With r2SCAN+rVV10, we obtain for rhombohedral Al8Cr7Se20 (space group R3m, #160) (remark: the magnetic order is undecided) a largest atom-resolved magnetic moment of 3.51 μ_B, a saturation magnetization of 0.38 T, an abs((N_↑ − N_↓)/(N_↑ + N_↓)) at EF of 100 % and an energy advantage of parallel spin alignment over the best alternative arrangement of 0.0 meV per magnetic atom. With r2SCAN, we obtain for monoclinic Cr2O11Te4 (space group P2_1/c, #14) a largest atom-resolved magnetic moment of 2.38 μ_B, a saturation magnetization of 0.00 T and an energy advantage of parallel spin alignment over the best alternative arrangement of -2 meV per magnetic atom. With r2SCAN, we obtain for orthorhombic CrO4Pd (space group Cmmm, #65) a largest atom-resolved magnetic moment of 1.56 μ_B, a saturation magnetization of 0.00 T and an energy advantage of parallel spin alignment over the best alternative arrangement of -21.4 meV per magnetic atom. Calculations on MnCd5In (space group P1) with r2SCAN yield a largest atom-resolved magnetic moment of 4.25 μ_B, a saturation magnetization of 0.00 T, an abs((N_↑ − N_↓)/(N_↑ + N_↓)) at EF of 0.00 % and an energy advantage of parallel spin alignment over the best alternative arrangement of -52 meV per magnetic atom. Calculations on tetragonal BeFePt2 (space group P4/mmm, #123) with r2SCAN yield a largest atom-resolved magnetic moment of 3.33 μ_B, a saturation magnetization of 0.84 T, an abs((N_↑ − N_↓)/(N_↑ + N_↓)) at EF of 32 % and an energy advantage of parallel spin alignment over the best alternative arrangement of 20 meV per magnetic atom. Calculations on SrN2 (space group I4/mmm) with r2SCAN yield a largest atom-resolved magnetic moment of 0.27 μ_B, a saturation magnetization of 0.00 T, an abs((N_↑ − N_↓)/(N_↑ + N_↓)) at EF of 0.00 % and an energy advantage of parallel spin alignment over the best alternative arrangement of -65 meV per magnetic atom. Calculations on tetragonal Ca5SbSi2 (space group I4/mcm, #140) with r2SCAN (remark: the magnetic order is undecided) yield a largest atom-resolved magnetic moment of 0.05 μ_B, a saturation magnetization of 0.05 T and an abs((N_↑ − N_↓)/(N_↑ + N_↓)) at EF of 13 %. With r2SCAN, we obtain for trigonal Au14BeNi43Si (space group P3, #143) (remark: the magnetic order is undecided) a largest atom-resolved magnetic moment of 0.81 μ_B, a saturation magnetization of 0.47 T, an abs((N_↑ − N_↓)/(N_↑ + N_↓)) at EF of 64 % and an energy advantage of parallel spin alignment over the best alternative arrangement of 0.0 meV per magnetic atom. With HSE06, we obtain for triclinic Lu3O24SiTaV7 (space group P1, #1) a largest atom-resolved magnetic moment of 0.73 μ_B, a saturation magnetization of 0.00 T and an energy advantage of parallel spin alignment over the best alternative arrangement of -5 meV per magnetic atom. With r2SCAN, we obtain for orthorhombic AlB2Fe2 (space group Pbam, #55) a largest atom-resolved magnetic moment of 1.58 μ_B, a saturation magnetization of 0.78 T, an abs((N_↑ − N_↓)/(N_↑ + N_↓)) at EF of 73 % and an energy advantage of parallel spin alignment over the best alternative arrangement of 15 meV per magnetic atom. Measurements on AlB2Fe2 (Cmmm) find an ordered moment of 1.19 μB (powder, for Fe, 2 K, saturation magnetization per Fe atom). Measurements on FeAl0.5B (alloy, Cmmm) find a saturation moment per atom of 0.476 μB (2 K, SQUID saturation magnetization). Calculations on orthorhombic IrO12Pt3Ru2 (space group Cmmm, #65) with r2SCAN (remark: the magnetic order is undecided) yield a largest atom-resolved magnetic moment of 0.89 μ_B, a saturation magnetization of 0.00 T, an abs((N_↑ − N_↓)/(N_↑ + N_↓)) at EF of 0.00 % and an energy advantage of parallel spin alignment over the best alternative arrangement of -50 meV per magnetic atom. With r2SCAN+U, we obtain for rhombohedral O6TcV3 (space group R3, #146) a largest atom-resolved magnetic moment of 1.72 μ_B, a saturation magnetization of 0.00 T and an energy advantage of parallel spin alignment over the best alternative arrangement of -169 meV per magnetic atom. Calculations on orthorhombic MnPt5 (space group Cmmm, #65) with r2SCAN yield a largest atom-resolved magnetic moment of 4.09 μ_B, a saturation magnetization of 0.67 T, an abs((N_↑ − N_↓)/(N_↑ + N_↓)) at EF of 23 % and an energy advantage of parallel spin alignment over the best alternative arrangement of 5 meV per magnetic atom. With r2SCAN, we obtain for Fe3Pd (space group P4/mmm) a largest atom-resolved magnetic moment of 3.16 μ_B, a saturation magnetization of 2.07 T, an abs((N_↑ − N_↓)/(N_↑ + N_↓)) at EF of 64 % and an energy advantage of parallel spin alignment over the best alternative arrangement of 6 meV per magnetic atom. Calculations on tetragonal B2Gd3N3Ni2 (space group I4/mmm, #139) with r2SCAN (remark: the magnetic order is undecided) yield a largest atom-resolved magnetic moment of 6.93 μ_B, a saturation magnetization of 0.66 T, an abs((N_↑ − N_↓)/(N_↑ + N_↓)) at EF of 5 % and an energy advantage of parallel spin alignment over the best alternative arrangement of -3 meV per magnetic atom. Calculations on orthorhombic S8Ta3W (space group Ama2, #40) with r2SCAN+rVV10 (remark: the magnetic order is undecided) yield a largest atom-resolved magnetic moment of 0.30 μ_B, a saturation magnetization of 0.00 T, an abs((N_↑ − N_↓)/(N_↑ + N_↓)) at EF of 18 % and an energy advantage of parallel spin alignment over the best alternative arrangement of -1 meV per magnetic atom. Calculations on tetragonal Fe2LaP2 (space group I4/mmm, #139) with r2SCAN yield a largest atom-resolved magnetic moment of 2.34 μ_B, a saturation magnetization of 0.00 T, an abs((N_↑ − N_↓)/(N_↑ + N_↓)) at EF of 0.00 % and an energy advantage of parallel spin alignment over the best alternative arrangement of -107 meV per magnetic atom. With r2SCAN+rVV10, we obtain for K3Ti8Sb6Te4 (space group R-3m) a largest atom-resolved magnetic moment of 0.67 μ_B, a saturation magnetization of 0.00 T, an abs((N_↑ − N_↓)/(N_↑ + N_↓)) at EF of 2 % and an energy advantage of parallel spin alignment over the best alternative arrangement of -16 meV per magnetic atom. Calculations on CuMg2O3 (space group P4/nmm) with r2SCAN+U+rVV10 yield a largest atom-resolved magnetic moment of 0.66 μ_B, a saturation magnetization of 0.00 T and an energy advantage of parallel spin alignment over the best alternative arrangement of -100 meV per magnetic atom. With r2SCAN+rVV10, we obtain for MnHf3Se7 (space group R-3) a largest atom-resolved magnetic moment of 4.24 μ_B, a saturation magnetization of 0.00 T and an energy advantage of parallel spin alignment over the best alternative arrangement of -5 meV per magnetic atom. Calculations on ZrHg2 (space group P4/mmm) with r2SCAN yield a largest atom-resolved magnetic moment of 0.38 μ_B, a saturation magnetization of 0.00 T, an abs((N_↑ − N_↓)/(N_↑ + N_↓)) at EF of 0.00 % and an energy advantage of parallel spin alignment over the best alternative arrangement of -8 meV per magnetic atom. With r2SCAN, we obtain for Mn7Ni8Al5 (space group R3m) a largest atom-resolved magnetic moment of 3.69 μ_B, a saturation magnetization of 0.73 T, an abs((N_↑ − N_↓)/(N_↑ + N_↓)) at EF of 40 % and an energy advantage of parallel spin alignment over the best alternative arrangement of -44 meV per magnetic atom. With r2SCAN, we obtain for Mn6TiO8 (space group Fm-3m) a largest atom-resolved magnetic moment of 4.17 μ_B, a saturation magnetization of 0.00 T and an energy advantage of parallel spin alignment over the best alternative arrangement of -101 meV per magnetic atom. Calculations on triclinic AgF6Sn (space group P-1, #2) with r2SCAN+rVV10 yield a largest atom-resolved magnetic moment of 0.62 μ_B, a saturation magnetization of 0.00 T and an energy advantage of parallel spin alignment over the best alternative arrangement of -2 meV per magnetic atom.